Computed values

compound; symmetry; case; functional; remark; result; measured
lutetium oxyfluoride; P4/nmm, no. 129; -; vdW-DF-cx; -; density ρ 10.62 g/cc; -
AuYSi; P6₃/mmc, no. 194; -; r2SCAN meta-GGA; -; ΔEf -0.92 eV/atom; -
V₂LaSrO₆; Fm3̄m, no. 225; -; r2SCAN meta-GGA; -; "shear elastic modulus 100 GPa; Young's modulus E 257 GPa"; -
Na2NiO2; Immm; -; r2SCAN+rVV10; -; bulk elastic modulus 85 GPa; -
CuKO; I4/mmm, no. 139; -; r2SCAN+rVV10; -; "density ρ 3.43 g/cc; E_hull (compound itself excluded from the hull) -59 meV atom⁻¹; E_coh per atom 3.73 eV/atom"; CuKO (KAgO type, I-4m2): density 3.27 g/cm³ (directly measured density)
YCuS2; R-3m; -; r2SCAN+rVV10; -; cell volume per atom 18.8 Å³/atom; YCuS2 (Pnma): volume 21.06 Å³/atom (diffraction)
CoGdSrO₄; I4mm, no. 107; -; r2SCAN+U; -; "density ρ 7.20 g/cc; E_hull (compound itself excluded from the hull) 18 meV atom⁻¹"; -
Al₃PSe₃; Cc, no. 9; -; r2SCAN meta-GGA; -; cell volume per atom 23.5 Å³/atom; -
Eu₉O₆N₂Cl₂; R3̄m, no. 166; -; DFT (PBE); -; cell volume per atom 18.6 Å³/atom; -
PaCsOCl₄; P4/mcc, no. 124; spin polarisation off; r2SCAN meta-GGA; -; cell volume per atom 33.0 Å³/atom; -
chromium vanadate; Cc, no. 9; -; r2SCAN+U+rVV10; -; ΔEf -2.33 eV/atom; -
manganese aluminate spinel; -; -; r2SCAN meta-GGA; -; bulk elastic modulus 200 GPa; bulk modulus 200 GPa (single crystal, Brillouin scattering)
Al₂BeC₂; P6₃mc, no. 186; -; DFT (PBE); -; net spin moment 0.00 μ_B/atom; -
3C-barium ruthenate; -; -; r2SCAN meta-GGA; -; "density ρ 7.35 g/cc; E_hull (compound itself excluded from the hull) 28 meV atom⁻¹; E_coh per atom 5.39 eV/atom; Fermi-level density of states 0.25 per eV per atom"; -
Cs3Mn4Fe2Sb6; C2/m; -; r2SCAN meta-GGA; the magnetic order is undecided; net spin moment 0.60 μ_B/atom; -
PbBiF6; Fm-3m; -; r2SCAN meta-GGA; -; cell volume per atom 22.7 Å³/atom; -
Hg₂Li₃CsS₄; I4̄m2, no. 119; -; HSE06 hybrid DFT; -; computed band gap 2.25 eV; -
NaMg4N3; R-3m; -; r2SCANh; -; ΔEf -0.65 eV/atom; -
VFeMn₂O₆; R3, no. 146; -; r2SCAN+U; -; net spin moment 0.50 μ_B/atom; -
Yb₄SrO₅; R3̄m, no. 166; -; r2SCAN meta-GGA; -; cell volume per atom 14.2 Å³/atom; -
DySI; Pmmn, no. 59; -; r2SCAN meta-GGA; -; cell volume per atom 35.9 Å³/atom; -
CdLuSbTe; P3m1, no. 156; -; HSE06 hybrid DFT; -; net spin moment 0.00 μ_B/atom; -
IrOsHf; Pnma, no. 62; -; r2SCAN meta-GGA; -; cell volume per atom 16.1 Å³/atom; -
lithium hexafluoroantimonate; P4₂/m, no. 84; -; DFT (PBE); -; net spin moment 0.00 μ_B/atom; -